compound & space group & method & remark & result & lab value \\
\hline
WCl6 & R-3 & PBE0 & - & computed minimum direct band gap 3.75 eV & - \\
rock-salt EuS & Fm-3m & GGA-PBEsol & - & compressional wave velocity v_p 4.29 km s⁻¹; transverse speed of sound 2.61 km s⁻¹; Debye temperature 293 K & Debye temperature = 205 K (NaCl type, diffraction, from X-ray Debye-Waller factors) \\
BaMn2As2 (barium manganese arsenide) & I4/mmm & GGA-PBEsol & - & volume 20.9 Å³/atom & - \\
monoclinic Ga2S3 & Cc & HSE06+D3 & without LO-TO splitting & highest phonon wavenumber at q = 0 (without LO–TO splitting) 417 cm^-1 & highest zone-centre phonon = 411 cm⁻¹ (powder, infrared spectroscopy) \\
spinel ZnFe2O4 & Fd-3m & r²SCAN+D4 & in its own antiferromagnetic order & magnetization M 0.00 μB/atom & - \\
WOCl4 & I4 & optB86b-vdW & - & heat of formation -1.39 eV atom⁻¹ & formation enthalpy = -671.1 kJ/mol (tetragonal, 298 K) \\
villiaumite (NaF) & - & revPBE+D3 & - & computed energy gap 6.52 eV & optical gap = 10.71 eV \\
Pd-Ga compound Pd2Ga & Pnma & MS2 & - & volume 14.3 Å³/atom & volume = 14.43 Å³/atom (295 K, diffraction) \\